- rubidium iridium oxide Rb$_4$IrO$_4$ (space group C2/m): DFT (PBEsol) (remark: doubtful) calculated widest gap near the Fermi level 0.302 eV
- LaZrSbO6 (space group P312), N substituting for O, 16.7% N: HSE06 hybrid DFT calculated widest gap near the Fermi level 2.617 eV, calculated gap between filled and empty levels 2.617 eV, net spin moment of the cell 1 μB, largest spin moment on one atom 0.726 μB
- rubidium platinum hydride Rb$_2$PtH$_4$ (space group P4$_2$/mnm): DFT-LDA calculated widest gap near the Fermi level 3.164 eV, calculated gap between filled and empty levels 3.164 eV
- ordered Cd$_{0.75}$Zn$_{0.25}$S$_{0.75}$Se$_{0.25}$ (space group Amm2): RS-DDH calculated widest gap near the Fermi level 1.970 eV, calculated gap between filled and empty levels 1.970 eV
- cesium scandium silver fluoride Cs$_2$ScAgF$_6$ (space group Fm$\bar{3}$m): WC calculated widest gap near the Fermi level 3.513 eV, calculated gap between filled and empty levels 3.513 eV
- In2GaAlP4 (space group Amm2): HSE06 hybrid DFT calculated widest gap near the Fermi level 1.924 eV, calculated gap between filled and empty levels 1.924 eV [measured: Al0.25Ga0.25In0.5P (alloy, F-43m): band gap 2.25 eV (disordered alloy, at direct-indirect crossover composition)]
- barium copper oxide BaCu$_2$O$_2$ (space group I4$_1$/amd), silver replacing copper (Ag$_{\mathrm{Cu}}$), 1/12 substitution: DD-PBE0 calculated widest gap near the Fermi level 2.813 eV, calculated gap between filled and empty levels 2.813 eV
- Sn2Pt2S5Se3 (space group Pm), neutral Se vacancy (site 2 of 3), 24-atom cell: GW (G₀W₀@r2SCAN) calculated widest gap near the Fermi level 0.779 eV, calculated gap between filled and empty levels 0.779 eV
- Sn$_3$GeO$_5$ (space group P2$_1$), neutral oxygen-site vacancy (V$_{\mathrm{O}}$) (site 2 of 5), 36-atom simulation cell: vdW-DF2 calculated widest gap near the Fermi level 1.676 eV, calculated gap between filled and empty levels 1.676 eV
- CoSeBr (space group P$\bar{1}$), sulfur replacing selenium (S$_{\mathrm{Se}}$), 1/12 substitution: HSE06 hybrid DFT calculated widest gap near the Fermi level 1.901 eV, calculated gap between filled and empty levels 1.901 eV
- magnesium acetylide (space group P4$_2$/mnm), niobium replacing magnesium (Nb$_{\mathrm{Mg}}$), 1/16 substitution: PBEsol+SOC calculated widest gap near the Fermi level 1.444 eV, calculated gap between filled and empty levels 0.205 eV
- gallium antimonide-I, manganese replacing gallium (Mn$_{\mathrm{Ga}}$), 1/16 substitution: DD-r2SCANH calculated widest gap near the Fermi level 0.340 eV, largest spin moment on one atom 4.119 μB [measured: undoped GaSb (F-43m): band gap 0.67 eV (direct)]
- ilmenite nickel(II) titanate (space group R$\bar{3}$), gold replacing titanium (Au$_{\mathrm{Ti}}$), 1/8 substitution: mTASK (remark: doubtful: the run may have ended in a false, metastable or unconverged electronic or spin state) calculated widest gap near the Fermi level 0.907 eV
- InGaSSe (space group P2/m), Mg substituting for In, 1 in 8: r2SCAN meta-GGA calculated widest gap near the Fermi level 1.067 eV, calculated gap between filled and empty levels 0.000 eV
- ordered ZnS$_{0.2}$Se$_{0.6}$Te$_{0.2}$ (space group Cm): PBE0-1/3 calculated widest gap near the Fermi level 2.582 eV, calculated gap between filled and empty levels 2.582 eV
- ordered Mg$_{0.5}$Cd$_{0.5}$Se$_{0.5}$Te$_{0.5}$ (space group R3m), zinc replacing cadmium (Zn$_{\mathrm{Cd}}$), doped with 25% zinc: r2SCAN+rVV10 calculated widest gap near the Fermi level 1.616 eV, calculated gap between filled and empty levels 1.616 eV
- lithium iridium oxide Li$_3$IrO$_4$ (space group P$\bar{1}$): N12-SX (remark: doubtful) calculated widest gap near the Fermi level 1.990 eV
- MgO (space group Fm-3m), V substituting for Mg, 1 in 27: PBE0-1/3 calculated widest gap near the Fermi level 5.110 eV, calculated gap between filled and empty levels 5.110 eV, net spin moment of the cell 3 μB, largest spin moment on one atom 2.398 μB [measured: undoped MgO (Fm-3m): band gap 7.8 eV (direct)]
- ordered Mg$_{0.75}$Zn$_{0.25}$O (space group C2/m), neutral magnesium-site vacancy (V$_{\mathrm{Mg}}$) (site 3 of 3), 32-atom simulation cell: HISS calculated widest gap near the Fermi level 3.553 eV, calculated gap between filled and empty levels 0.874 eV, net spin moment of the cell 2 μB, largest spin moment on one atom 0.647 μB
- In2Al2As3Sb (space group Amm2), Zn substituting for Al, 8.33% Zn: HSE06 hybrid DFT calculated widest gap near the Fermi level 0.453 eV, calculated gap between filled and empty levels 0.000 eV
- ordered Ge$_{0.5}$Si$_{0.5}$O$_2$ (space group Cmmm), arsenic replacing oxygen (As$_{\mathrm{O}}$) (next to 2 Ge and 1 Si), 1/32 substitution: AM05 (remark: doubtful) calculated widest gap near the Fermi level 0.756 eV
- CaIrO3-type magnesium metagermanate, niobium replacing magnesium (Nb$_{\mathrm{Mg}}$), 1/6 substitution: DFT (PBEsol) (remark: doubtful: the moment doesn't fit the electron count, so bands are partly filled on this k-mesh) calculated widest gap near the Fermi level 2.130 eV, calculated gap between filled and empty levels 0.000 eV [measured: undoped MgGeO3 (Pbca): optical gap 5.68 eV (polycrystal, 295 K, diffuse reflectance)]
- CuPbAsO$_4$ (space group P$\bar{1}$), neutral copper-on-lead antisite defect (Cu$_{\mathrm{Pb}}$), 28-atom simulation cell: HSE12 calculated widest gap near the Fermi level 2.035 eV, calculated gap between filled and empty levels 1.614 eV, net spin moment of the cell 1 μB, largest spin moment on one atom 0.825 μB
- Ba2SH2 (space group P-3m1), Sb substituting for S, 1 in 6: HSE06 hybrid DFT (remark: doubtful: two programs disagree under PBEsol) calculated widest gap near the Fermi level 0.877 eV
- tetragonal PTO (space group P4mm), tin replacing lead (Sn$_{\mathrm{Pb}}$), 1/8 substitution: DSH calculated widest gap near the Fermi level 3.300 eV, calculated gap between filled and empty levels 3.300 eV
- Ti2Pt2GeSi (space group R3m): HSE06 hybrid DFT calculated widest gap near the Fermi level 1.649 eV, calculated gap between filled and empty levels 1.649 eV
- Cd$_2$ZnSeTe$_2$ (space group I$\bar{4}$m2), neutral zinc-site vacancy (V$_{\mathrm{Zn}}$), 30-atom simulation cell: DFT (PBEsol) calculated widest gap near the Fermi level 0.653 eV, calculated gap between filled and empty levels 0.000 eV
- Ca$_4$NBiSe (space group Cmcm), tin replacing bismuth (Sn$_{\mathrm{Bi}}$), 1/4 substitution: HSE06 hybrid DFT calculated widest gap near the Fermi level 0.730 eV, calculated gap between filled and empty levels 0.000 eV, net spin moment of the cell 1 μB, largest spin moment on one atom 0.346 μB
- Ga$_6$Te$_3$SeS$_2$ (space group Cm): rVV10 calculated widest gap near the Fermi level 0.662 eV, calculated gap between filled and empty levels 0.662 eV
- rhombohedral sodium azide, carbon replacing nitrogen (C$_{\mathrm{N}}$) (4-fold site), 1/39 substitution: HSE06 hybrid DFT calculated widest gap near the Fermi level 2.847 eV, calculated gap between filled and empty levels 1.809 eV, net spin moment of the cell 1 μB, largest spin moment on one atom 0.233 μB
- ordered InSe$_{0.75}$S$_{0.25}$ (space group P6$_3$mc): MS0 calculated widest gap near the Fermi level 0.902 eV, calculated gap between filled and empty levels 0.902 eV
- ordered Cd$_{0.5}$Zn$_{0.5}$S (space group Pmm2): WC calculated widest gap near the Fermi level 1.182 eV, calculated gap between filled and empty levels 1.182 eV